DFT results

Mn2AlAs3 (space group P-6m2) | PET-OMat-S (machine-learned potential) | cell volume per atom: 17.0 Å³/atom
Li2GaAlO4 (space group C2/m), +1% biaxial strain in the (001) plane | PBE+D3 (remark: doubtful) | hole effective mass (harmonic mean over directions): 1.183 m_0
Hg$_{2}$MgSTe$_{2}$ (space group Imm2, No. 44) | LDA (remark: doubtful: the pseudopotential, basis or grid may have caused an error; without LO-TO splitting) | highest-frequency Γ mode without LO–TO splitting: 318 cm-1
K2VPbAs2 (space group Ibam) | GGA-PBE | highest spin magnetic moment among all atomic sites: 1.330 Bohr magnetons
wurtzite indium arsenide, on the lattice of InP | PBE0 | calculated minimum direct band gap: 1.265 eV [experimental value: InAs (wurtzite, P63mc): band gap 0.44 eV (nanostructure, 300 K, polarized photocurrent spectroscopy)]
inverse perovskite Ti$_{3}$InN, +2.25% uniaxial strain along [110] | vdW-DF-cx (remark: without LO-TO splitting) | highest-frequency Γ mode without LO–TO splitting: 625 cm-1
Co$_{5}$PdNi$_{4}$ (space group P3m1, No. 156), -2.25% biaxial strain in the (0001) plane | EAM (force field) | strain-induced change in total energy: 13.82 meV per atom | avg. in-plane stress (+ = tension): -9.056 GPa
hexagonal close-packed yttrium | GGA-PBEsol | DOS near E$_{F}$ (about ±0.2 eV): 1.944 states/eV per atom